Calculated properties

crystal & symmetry & case & functional & remark & highest-frequency Γ mode without LO–TO splitting [1/cm] & lab value \\
\hline
TlInBi₂ & No. 123 & - & SevenNet-0 (machine-learned potential) & without LO-TO splitting & 60 & - \\
rock-salt ZnO & Fm-3m & -2% biaxial strain in the (111) plane & DFT (PBE) & without LO-TO splitting & 242 & ZnO (P63mc): highest zone-centre phonon = 552 cm⁻¹ (the silent B1 mode, at 10 K, by inelastic neutron scattering, on a single crystal) \\
PbO & - & 2D form, +1% in-plane biaxial strain & MACE-MPA-0 (machine-learned potential) & without LO-TO splitting & 403 & - \\
Al₂O₃ & No. 148 & biaxially strained by -3% in the (0001) plane & DFT (PBE) & without LO-TO splitting & 760 & unstrained Al2O3 (corundum, R-3c): highest zone-centre phonon = 751 cm⁻¹ (ceramic, Raman backscattering) \\
Al₃BiAs₂O₁₂ & No. 5 & - & SevenNet-l3i5 (machine-learned potential) & without LO-TO splitting & 945 & - \\
BaSrSbCl & No. 123 & - & r2SCAN meta-GGA & without LO-TO splitting & 127 & - \\
Sr₄Al₂TaNbO₁₂ & No. 139 & - & r2SCAN+rVV10 & without LO-TO splitting & 979 & - \\
tetragonal SiS2 & I-42d & on the lattice of GeS2 & DFT (PBE) & without LO-TO splitting & 503 & unstrained SiS2 (bulk chain structure of edge-sharing tetrahedra, Ibam): highest zone-centre phonon = 630 cm⁻¹ (Raman) \\
Nb2VCN2 & P-3m1 & - & SevenNet-0 (machine-learned potential) & without LO-TO splitting & 555 & - \\
Ge₂SiN₄ & No. 9 & - & DFT (PBEsol) & without LO-TO splitting & 884 & - \\
Cs₂AgAlCl₆ & No. 225 & - & r2SCAN meta-GGA & without LO-TO splitting & 308 & - \\
AlAsO₄ & No. 154 & - & PBE+D3(BJ) & without LO-TO splitting & 944 & - \\
MgZn₂O₃ & No. 156 & at 8 gigapascals & DFT (PBEsol) & without LO-TO splitting & 622 & - \\
ordered Sc₀.₅Ga₀.₅N & No. 156 & at the lattice parameters of InGaN₂ & PET-OMAD-S (machine-learned potential) & without LO-TO splitting & 587 & - \\
wurtzite BeS & - & - & DFT (PBE) & without LO-TO splitting & 595 & - \\
Pb₂WMoO₈ & No. 82 & - & PET-OMat-S (machine-learned potential) & without LO-TO splitting & 854 & - \\